According to DFT (PBEsol), AgPd2Sb [P4/mmm] has a bulk modulus B of 140 GPa.
According to DFT (PBEsol), LaSe2Tl [R-3m] has a ΔHf of -1.39 eV atom⁻¹.
At the r2SCAN meta-GGA level, Ti2Te3 [R-3] shows a ΔHf of -0.85 eV atom⁻¹.
At the r2SCAN meta-GGA level, Cr5V3 [Im-3m] shows a ΔHf of 0.10 eV atom⁻¹.
At the DFT (PBEsol) level, Co4Ir2MoW [Amm2] shows an a-axis length of 4.141 Å, a unit-cell edge length b of 5.263 Å, a c-axis lattice parameter of 9.062 Å, a volumetric mass density of 15.13 g/cc, a mean nearest-neighbor separation of 2.540 Å and a shortest Ir–neighbor distance in the first coordination shell of 2.555 Å.
At the PET-OMAD-S (machine-learned potential) level, As3Ga8Sb5 [P3m1] shows a ΔHf of -0.16 eV atom⁻¹.
According to r2SCAN meta-GGA, TiFe4Ir [F-43m] (remark: doubtful) has a ΔHf of -0.21 eV atom⁻¹.
At the TM level, BaCuZn2 [Cmcm] (-0.75% uniaxial strain along [100]) shows a calculated bandgap energy of 0.00 eV.
According to r2SCAN meta-GGA, AgCsPdSe2 [Imm2] has a ΔHf of -0.47 eV atom⁻¹.
According to HSE06 hybrid DFT, Hf2ZrCo4Ge2Si2 [Immm] has a volume per atom of 14.0 Å³/atom.
At the HSE06+D3 level, CCl3F3Si [C2/m] shows an a-axis length of 11.88 Å, a unit-cell edge length b of 9.380 Å, a c-axis lattice parameter of 6.328 Å, a volumetric mass density of 1.917 g/cc, a mean nearest-neighbor separation of 1.669 Å and a lattice parameter β (conventional cell) of 92.58 deg. In experiments on it, a = 11.644, b = 9.383, c = 6.227 Å (single crystal, single-crystal X-ray diffraction, on the paper's own axes).
At the HSE06 hybrid DFT level, Pt10CoNi [P2/m] (remark: not the ground state) shows a calculated bandgap energy of 0.00 eV.
At the PET-OMat-S (machine-learned potential) level, Fe4TiZn [F-43m] (+0.8% biaxial strain in the (110) plane) shows an energy difference ΔE with respect to the unstrained lattice of 1.452 meV atom⁻¹ and a ⟨σ∥⟩ (tension positive) of 2.332 GPa.
According to PET-OMAD-S (machine-learned potential), Al2NiSc [Cmcm] has a volume per atom of 15.6 Å³/atom.
According to M11-L, CaN4Sr [C2] (at 8 GPa) has a density of states within about 0.2 eV of the Fermi energy of 0.423 states/eV per atom.
According to MACE-MPA-0 (machine-learned potential), AgCu8 [R-3] has a ΔHf of 0.05 eV atom⁻¹.
At the PET-OMat-S+D3(BJ) (machine-learned potential) level, orthorhombic F6Mo (+1.5% uniaxial strain along [001]) shows a volume per atom of 15.0 Å³/atom. In experiments on unstrained F6Mo (Pnma), the volume is 14.84 Å³/atom (diffraction).
According to DFT (PBEsol), Co8MoTiW2 [P3m1] has a ΔHf of -0.10 eV atom⁻¹.
At the HSE12s level, Al4Co5 [I4/mmm] (on the lattice of Fe4Co5) shows a density of states within about 0.2 eV of the Fermi energy of 0.226 states/eV per atom and a maximum local spin moment of 1.921 μB.
At the DFT-LDA level, CaP2Pd4Si2Y [P4mm] shows a density of states within about 0.2 eV of the Fermi energy of 0.389 states/eV per atom.
At the HSE12 level, KNbS3 [Pm-3m] shows a calculated bandgap energy of 0.00 eV.
At the rVV10 level, CoIr4Pd3Sr8 [R3m] shows a calculated bandgap energy of 0.00 eV.
At the HSE06 hybrid DFT level, BaCa2N4SrZn2 [Amm2] shows a calculated bandgap energy of 1.42 eV.
According to WC, Al3MnNi2 [P4/mmm] has a total magnetic moment per atom of 0.00 μB per atom.